Simulation summary

Compound & Symmetry & Functional & Volume [Å³ per atom] & experimental value \\
\hline
Sr2ZnO3 & C2/c & DFT-HSE06 & 15.2 & - \\
tetragonal Mg$_{4}$MnO$_{4}$N & I4/mmm, tetragonal & r2SCAN+rVV10 & 9.2 & - \\
cubic Ru$_{2}$TaIn & Fm-3m, cubic & DFT-r2SCAN & 15.8 & - \\
Cr5B3 & I4/mcm & DFT-r2SCAN & 9.0 & volume = 9.18 Å³/atom (diffraction) \\
YScRh2Te2 & I-42d & r2SCAN+rVV10 & 21.5 & - \\
orthorhombic Ni$_{4}$GaSb$_{3}$ & Pmm2, orthorhombic & DFT-r2SCAN & 16.3 & - \\
SrSi4O9 & Pbcm & DFT-r2SCAN & 14.0 & - \\
hexagonal Ni$_{9}$Cu$_{3}$Ge$_{4}$P$_{2}$ & P-62m, hexagonal & DFT-r2SCAN & 11.6 & - \\